Simulation summary

We ran HSE12s on Sn2GeSi (P-6m2) and found that its calculated smallest direct gap is 0.477 eV.
We ran DSH on rhombohedral BiFeO3 (R3c) (-2% biaxial strain in the (10-10) plane) and found that its calculated smallest direct gap is 4.205 eV and its largest spin moment on one atom is 4.326 μB. When unstrained BiFeO3 (R3c) is measured, the ordered moment is 3.8 μB (for Fe, approximate).
When Cs2CaI4 (I4/mmm) (+1.6% biaxial strain in the (001) plane) is calculated with DD-r²SCANH, the calculated smallest direct gap is 6.419 eV.
When chalcopyrite copper gallium disulfide (+1.5% biaxial strain parallel to (001)) is calculated with HSE, the calculated smallest direct gap is 2.096 eV, the energy relative to the unstrained cell is 2.500 meV/atom and the mean in-plane stress, positive in tension is 1.382 GPa. When unstrained CuGaS2 (chalcopyrite, I-42d) is measured, the band gap is 2.43 eV.
We ran DD-r²SCANH on Ca₂AlAsO₆ (Fm3̄m) and found that its calculated smallest direct gap is 5.504 eV.
When CuVO₃ (Cmcm) is calculated with PBEsol+U, the calculated smallest direct gap is 0.632 eV.
When strontium fluorosilicate (SrSiF₆) (R3̄) (cell parameters taken from CaSiF₆) is calculated with HSE, the calculated smallest direct gap is 10.20 eV.
When yttrium pentaphosphide (YP₅) (P2₁/m) is calculated with DFT-LDA (remark: doubtful: the gap is so narrow that the bands may be crossed or inverted), the calculated smallest direct gap is 0.687 eV.
We ran DD-RSH-CAM on reidite (zirconium orthosilicate) (I4₁/a) and found that its calculated smallest direct gap is 7.634 eV.
When AsNO (I212121) is calculated with revM11, the calculated smallest direct gap is 10.19 eV.
We ran HISS on TlSrFCl₂ (P2₁/m) and found that its calculated smallest direct gap is 5.697 eV.
When α-elemental boron (R3̄m) is calculated with rMS-RPBEl, the calculated smallest direct gap is 1.897 eV. Measurements on B (amorphous) find a smallest direct gap of 1.38 eV (film, from spectral dependence of imaginary permittivity, optical constants).
We ran HSE on PbHg4Se2Te3 (I-4m2) and found that its calculated smallest direct gap is 0.496 eV and its hole mass (harmonic mean over directions) is 0.153 m_e.
We ran HSE on AgZnAsO₄ (I4̄) and found that its calculated smallest direct gap is 3.385 eV.
When ordered AlP₀.₅As₀.₅ (P4̄m2) (P = 8 GPa) is calculated with WC, the calculated smallest direct gap is 1.195 eV.
We ran HSE on CsCl-type potassium hydride and found that its calculated smallest direct gap is 4.750 eV.
When orthorhombic zinc monoarsenide is calculated with HSE, the calculated smallest direct gap is 1.416 eV.
When Mg5S4Se (C2/m) is calculated with HSE, the calculated smallest direct gap is 3.509 eV.
We ran HSE03 on rock-salt zinc(II) oxide (Fm3̄m) and found that its calculated smallest direct gap is 3.619 eV. Measurements on ZnO (P63mc) find a band gap of 3.2 eV (bulk).
We ran HSE on In₅GaP₅Sb (Pmm2) and found that its calculated smallest direct gap is 0.749 eV.
When MgZn₅S₄Te₂ (P3m1) is calculated with GGA-PBEsol, the calculated smallest direct gap is 0.151 eV.
When beta-NaFeO2-type zinc germanium dinitride ((001)-plane biaxial strain: +2.25%, cell clamped out of plane) is calculated with GGA-PBEsol, the calculated smallest direct gap is 1.600 eV. As measured, unstrained ZnGeN2 (Pna21) has a band gap of 3.2 eV.
When ordered In₀.₅Al₀.₅P (P4̄m2) is calculated with HSE, the calculated smallest direct gap is 2.130 eV. Measurements on In0.5Al0.5P (alloy, F-43m) find a smallest direct gap of 2.69 eV (film, 5 K).
We ran HSE on LiAg₂SbS₄ (I4̄) (uniaxially strained by +1% along [110]) and found that its calculated smallest direct gap is 1.969 eV, its energy relative to the unstrained cell is 0.308 meV/atom and its uniaxial stress, positive in tension is 0.427 GPa.
We ran WC on Al₂B₃N₅ (I4̄m2) (P = 2 GPa) and found that its calculated smallest direct gap is 3.216 eV.
When SrAg2PbCl6 (R-3) (+0.75% uniaxial strain along [1-100]) is calculated with GGA-PBEsol, the calculated smallest direct gap is 3.289 eV.
When AgCNS (Pnnm) is calculated with r²SCAN+D3(BJ)+SOC, the calculated smallest direct gap is 2.775 eV.
When ordered Ba₀.₅Sr₀.₅Al₂S₂Se₂ (C222) is calculated with HSE, the calculated smallest direct gap is 4.423 eV.
When Pb₃CdTe₄ (Pmmm) ((001)-plane biaxial strain: +2%, cell clamped out of plane) is calculated with HISS+SOC (remark: doubtful: the gap is so narrow that the bands may be crossed or inverted), the calculated smallest direct gap is 0.129 eV.
We ran HSE on In₂AlP₂As (Cm) (P = 0.5 GPa) and found that its calculated smallest direct gap is 1.669 eV.
We ran GGA-PBEsol on ordered AlP₀.₆As₀.₄ (R3m) (+1.2% biaxial strain parallel to (0001)) and found that its calculated smallest direct gap is 2.110 eV.
We ran HSE on Ga₃AlN₃Sb (Cm) (+2.4% biaxial strain parallel to (001)) and found that its calculated smallest direct gap is 0.708 eV, its energy relative to the unstrained cell is 8.765 meV/atom and its mean in-plane stress, positive in tension is 3.981 GPa.